Computed values

PBE+D3(BJ) predicts that a 2D sheet of trigonal VSSe in P3m1, #156 (3 layers thick) has a mean nearest-neighbour distance of 2.381 Å, a vertical distance between the top and bottom atoms of 14.57 Å and an average spacing between neighboring layers of 5.712 Å.

PBE gives the anatase hafnium(IV) oxide (001) surface in I4_1/amd, #141 (thickness t = 5.3 Å) a surface formation energy of 1.24 J m-2.

optB88-vdW gives monoclinic TiV7Al4C4 in Pm, #6 (remark: doubtful: it includes the strain energy of another functional's geometry) a formation energy per atom of -0.58 eV per atom.

HSE06@PBE predicts that the zinc-blende boron nitride (110) surface (thickness t = 3.8 Å) has an electron affinity χ of 5.24 eV. In experiments on BN (cubic, F-43m), the electron affinity is -0.3 eV.

HSE06@PBE gives the trigonal BaSr2O3 (10-10) surface in P-3m1, #164 (thickness t = 9.6 Å) a calculated minimum direct band gap of 2.280 eV.

PBEsol gives the point defect Rh_Pd in trigonal Na2PdC2 in P-3m1, #164 (site fraction 1/6) a total spin moment m_s of the cell of 1 μ_B and a maximum local spin moment of 0.420 μ_B.

LDA gives orthorhombic caesium lead bromide in Pnma, #62 an a-axis lattice constant of 9.436 Å, a b-axis length of 4.476 Å, a unit cell dimension c of 16.24 Å, a mass per unit volume of 5.615 g/cm³, a mean nearest-neighbour distance of 3.047 Å and a shortest nearest-neighbor distance of 2.834 Å. In experiments on CsPbBr3 (Pnma), a = 8.261 Å (powder XRD, on the paper's own axes) and the density is 4.87 g/cm³ (orthorhombic, 300 K).

PBEsol predicts that a neutral Cu interstitial in Ce2O3 in P-3m1 (30-atom cell, Ce-rich) has a defect formation energy of 3.66 eV.

PBEsol predicts that the point defect Zn_Mg⁰ (site 2 of 2) in tetragonal Mg3Zn2O5 in I4/mmm, #139 (supercell of 50 atoms) has a calculated largest gap near E_F of 2.082 eV and a calculated E_gap (HOMO-LUMO) of 2.082 eV.

LAK predicts that trigonal AlGa5N6 in P31m, #157 has a calculated band-gap energy of 2.92 eV.

r2SCAN gives the point defect H_N (site 3 of 3) in monoclinic Hf4ZrN5 in C2/m, #12 (site fraction 1/15) an average DOS within approximately ±0.4 eV of the Fermi level of 0.287 states/eV per atom.

r²SCAN+rVV10 gives the point defect Va_Mo⁰ in monoclinic WMoS3Se in Cm, #8 (supercell of 36 atoms) a total spin moment m_s of the cell of 0.019 μ_B and a maximum local spin moment of 0.005 μ_B.

r2SCAN gives the point defect Va_C⁰ (site 1 of 3) in orthorhombic Hf3ZrC4 in Pmmm, #47 (supercell of 32 atoms) a mean radial displacement of the defect's first coordination shell (positive outward) of 0.080 Å and a max. displacement of host atoms of 0.088 Å.

r²SCAN+D3(BJ) gives Zn2GeSiN4 in Pc (remark: doubtful: it includes the strain energy of another functional's geometry) a formation energy per atom of -0.68 eV per atom.

PBE gives orthorhombic BaSrF4 in Pmn2_1, #31 a calculated largest gap near E_F of 6.783 eV and a calculated E_gap (HOMO-LUMO) of 6.783 eV.

PBE gives the antifluorite dilithium selenide (111) surface (thickness t = 17.2 Å) a calculated minimum direct band gap of 3.264 eV.